{"formula": "Ba3Zr2TiO9", "sg": "No. 164", "xc": "hybrid DFT (HSE06)", "formation energy [eV per atom]": -3.4}
{"formula": "MoGaGe2", "sg": "No. 139", "xc": "r2SCAN+rVV10", "formation energy [eV per atom]": 0.0}
{"formula": "SrPbSeS", "sg": "No. 123", "xc": "r2SCAN+rVV10", "formation energy [eV per atom]": -1.6}
{"formula": "MgAl4GeN6", "sg": "P21", "xc": "DFT (r2SCAN)", "formation energy [eV per atom]": -1.3}
{"formula": "NaBi4S7", "sg": "No. 164", "xc": "r2SCAN+rVV10", "formation energy [eV per atom]": -0.5}
{"formula": "Ba12Zr9Mo2O36", "sg": "R-3m", "xc": "DFT (r2SCAN)", "formation energy [eV per atom]": -3.4}
{"formula": "Mg4NiO5", "sg": "No. 15", "xc": "DFT (r2SCAN)", "formation energy [eV per atom]": -2.5}
{"formula": "RbMo5O8", "sg": "C2/m", "xc": "r2SCAN+U", "formation energy [eV per atom]": -1.9}
{"formula": "Ti4C3N", "sg": "No. 221", "xc": "DFT-PBEsol", "formation energy [eV per atom]": -1.2}
{"formula": "Ag2MgGeO4", "sg": "No. 12", "xc": "DFT (r2SCAN)", "formation energy [eV per atom]": -1.5}
{"formula": "BaSc2Zr2C3", "sg": "P21/m", "xc": "DFT (r2SCAN)", "formation energy [eV per atom]": -0.7}
{"formula": "Ta2Ag2Al2C", "sg": "No. 164", "xc": "DFT (r2SCAN)", "formation energy [eV per atom]": -0.3}
{"formula": "Cu2InGaPb4", "sg": "Ima2", "xc": "DFT (r2SCAN)", "formation energy [eV per atom]": 0.1}
{"formula": "AgMgBeAlTe4", "sg": "No. 82", "xc": "r2SCAN+rVV10", "formation energy [eV per atom]": -0.6}
{"formula": "Sr7HgTe7", "sg": "No. 129", "xc": "DFT (r2SCAN)", "formation energy [eV per atom]": -1.9}
{"formula": "Ba4CaH4(CN2)3", "sg": "No. 127", "xc": "DFT (r2SCAN)", "formation energy [eV per atom]": -0.8}
{"formula": "TaO2Cl", "sg": "Cmcm", "xc": "hybrid DFT (HSE06)", "formation energy [eV per atom]": -2.5}
{"formula": "rock-salt ScP", "xc": "DFT (r2SCAN)", "formation energy [eV per atom]": -1.7, "expt.": "formation enthalpy = -343 kJ/mol (298 K, Knudsen effusion at 1767-2209 K)"}
{"formula": "CuAl31As31At", "sg": "R3m", "xc": "r2SCANh", "formation energy [eV per atom]": -0.6}
{"formula": "GaAl3O6", "sg": "Cm", "xc": "DFT (r2SCAN)", "formation energy [eV per atom]": -3.0}
{"formula": "CuGa3O6", "sg": "No. 8", "xc": "r2SCAN+U", "formation energy [eV per atom]": -1.7}
{"formula": "CsCuAl2Te4", "sg": "No. 46", "xc": "r2SCAN+rVV10", "formation energy [eV per atom]": -0.7}
{"formula": "LiAlO2", "sg": "No. 33", "xc": "DFT (r2SCAN)", "formation energy [eV per atom]": -3.0, "expt.": "LiAlO2 (γ, P41212): formation enthalpy = -1188.7 kJ/mol (298.15 K, solution calorimetry)"}
{"formula": "RbPtGa6", "sg": "No. 123", "xc": "DFT (r2SCAN)", "formation energy [eV per atom]": -0.3}